DFT-PBEsol run on ordered HfSe₁.₂₅S₀.₇₅, 2D form finished: enthalpy of formation = -1.4 eV/atom
DFT (LDA) run on C54 TiGe₂(001) slab, thickness t = 6.5 Å finished: DOS near EF (about ±0.2 eV) = 1.082 states/eV per atom
PBE+D3(BJ) run on MoVS4 (P-6m2), neutral V vacancy, 24-atom cell finished: average displacement of first-nearest-neighbor atoms away from the defect site = 0.074 Å, maximum host-atom displacement = 0.089 Å
DFT-PBEsol run on Zn₃Ca₃B₂N₆ (I4mm, no. 107) (remark: doubtful: it includes the strain energy of another functional's geometry) finished: enthalpy of formation = -0.8 eV/atom
DFT (LDA) run on Sc₃NSe₃ (P-62m, no. 189) finished: DOS near EF (about ±0.4 eV) = 0.104 states/eV per atom
DFT (LDA) run on AlTa₃C₂ (P6₃/mmc, no. 194), Ga atom occupying an Al lattice site (Ga_Al), 1/8 substitution finished: DOS near EF (about ±0.4 eV) = 0.200 states/eV per atom
DFT (r2SCAN) run on Ti₂SrBaO₆ (I4mm, no. 107) finished: calculated largest energy gap near the Fermi level = 2.209 eV, calculated HOMO-LUMO energy gap ΔEHL = 2.209 eV [lab value: Ba0.5Sr0.5TiO3 (alloy, Pm-3m): optical gap = 3.05 eV (film, spin-coated at 5500 rpm on Si, annealed at 850 C, Tauc plot from reflectance)]
DFT-PBEsol run on epsilon-TaN(10-10) slab (P-62m, no. 189), thickness t = 7.5 Å finished: electron work function = 4.4 eV [lab value: TaN (phase not stated): work function = 4.3 eV (film, approximate, gate metal)]
optB86b-vdW run on WSSe (Pm, no. 6), 2D form, 3-layer stack (remark: doubtful) finished: ionization energy = 4.4 eV
DFT-PBEsol run on Si₃H, neutral Si vacancy (V_Si) (site 2 of 3) in a sheet, supercell size: 32 atoms finished: calculated HOMO-LUMO energy gap ΔEHL = 0.000 eV
DFT (LDA) run on Co₄Rh (Immm, no. 71) finished: calculated band gap Eg = 0.0 eV
WC run on TaScO₄ (Pc, no. 7), N atom occupying an O lattice site (N_O) (site 1 of 4), 12.5% N doping finished: net μ_spin per cell = 1 μ_B, highest spin magnetic moment among all atomic sites = 0.607 μ_B
DFT (LDA) run on CoTiSi(010) slab (Pnma, no. 62), thickness t = 7.3 Å finished: electron work function = 4.7 eV
hybrid DFT (HSE06) run on wurtzite InN(11-20) slab (P6₃mc, no. 186), thickness t = 7.0 Å finished: electron affinity χ = 4.5 eV [lab value: InN (P63mc): electron affinity = 5.8 eV (approximate)]
PET-MAD-S 1.6+D3(BJ) (machine-learned potential) run on γ-CuI (F-43m, no. 216) finished: mean atomic volume = 27 Å³/atom [lab value: volume = 27.74 Å³/atom (diffraction)]
DFT-PBE run on Ba₆SiGeI₄ (Fdd2, no. 43) (remark: doubtful: the gap is so narrow that the bands may be inverted) finished: hole conductivity effective mass (directional harmonic mean) = 2.552 m₀